C4F6 [#166] | rVV10 | volume per atom: 13 Å³/atom
HfNi2Si2 [#139], +1% uniaxial strain along [110] | PBEsol | volume per atom: 13 Å³/atom
RuNb3C2N2 [#156] | BEEF-vdW | volume per atom: 11 Å³/atom
Nb2Rh [#69] | TM | volume per atom: 16 Å³/atom
BaRhCoSnSi [#44] | SevenNet-0 (machine-learned potential) | volume per atom: 22 Å³/atom
stannite-type CZSiS, -0.8% biaxial strain in the (110) plane | HSE06 | volume per atom: 18 Å³/atom [observed: unstrained Cu2ZnSiS4 (Pmn21): volume = 18.26 Å³/atom (296 K, diffraction)]
Au2MnF6 [#12] | PBEsol | volume per atom: 15 Å³/atom
Sb2Ga2SSe5 [P-3m1], +1% uniaxial strain along [11-20] | r²SCAN+D3(BJ) | volume per atom: 24 Å³/atom
FePt12In3 [P4/mmm] | MACE-MPA-0 (machine-learned potential) | volume per atom: 16 Å³/atom
argyrodite-type Li6PSe5Cl | HSE06 | volume per atom: 24 Å³/atom
CuAg3 [#221] | LDA | volume per atom: 15 Å³/atom
Cu2Al5 [I4/mmm], -0.75% biaxial strain in the (100) plane | SevenNet-0 (machine-learned potential) | volume per atom: 15 Å³/atom
TiWMoCo5 [Amm2] | r2SCAN (remark: doubtful) | volume per atom: 12 Å³/atom
C10H10O2S2 [#15], -1.5% biaxial strain in the (010) plane | PET-OMAD-S+D3(BJ) (machine-learned potential) | volume per atom: 10 Å³/atom [observed: unstrained C10H10O2S2 (C2/c): volume = 10.54 Å³/atom (153 K, diffraction)]
ordered Si0.125Ge0.875 [#8] | AM05 | volume per atom: 23 Å³/atom
AgIn2F7 [#166], -2.25% uniaxial strain along [0001] | HSE06 | volume per atom: 13 Å³/atom